Simulation summary

| Formula | Space group | Case | observed | Functional | Remark | Calculated VBM–CBM gap [eV] |
|---|---|---|---|---|---|---|
| ordered Mg0.5Zn0.5Se | I-42d | - | - | DFT-HSE06 | - | 3.0 |
| Rb2CeTe3O12 | R-3m | - | - | DFT-HSE06 | - | 3.4 |
| Rb2IrF6 | P-3m1 | - | - | DFT-r2SCAN | - | 0.6 |
| ordered Cu2Cd0.875Zn0.125SiS4 | Cm | - | - | DFT-HSE06 | - | 2.4 |
| CeMg2Rh | Cmcm | non-spin-polarized | - | DFT-r2SCAN | - | 0.0 |
| ScGa31O48 | R3 | - | - | B3LYP | - | 4.7 |
| Pm2InTe | Fm-3m | - | - | DFT-HSE06 | 4f levels left out | 0.0 |
| AuW7Se16 | Cm | - | - | r²SCAN+rVV10 | - | 0.0 |
| Ba2Ca2Bi2S | I4/mmm | - | - | DFT-HSE06 | - | 1.0 |
| Ra3V4O13 | C2/c | - | - | DFT-r2SCAN | - | 3.4 |
| RbDyCdSe3 | Cmcm | - | - | DFT-HSE06 | 4f levels left out | 3.0 |
| ilmenite-type ZnSnO3 | R-3 | - | optical gap = 3.7 eV (at an unstated temperature, by optical absorption) | DFT-r2SCAN | - | 2.2 |
| wollastonite-1A (CaSiO3) | - | - | - | DFT-HSE06 | - | 6.7 |
| triclinic ZnMoO4 | - | start: r²SCAN | optical gap = 3.96 eV (roughly, as the cut-off of a 2 mm thickness, at an unstated temperature, by optical transmission, on a single crystal) | GW (G0W0@r²SCAN) | - | 6.2 |
| YPtSi | Pnma | - | - | DFT-r2SCAN | - | 0.0 |
| Mg3BN3 | P63/mmc | - | - | GW (G0W0@r²SCAN) | - | 3.3 |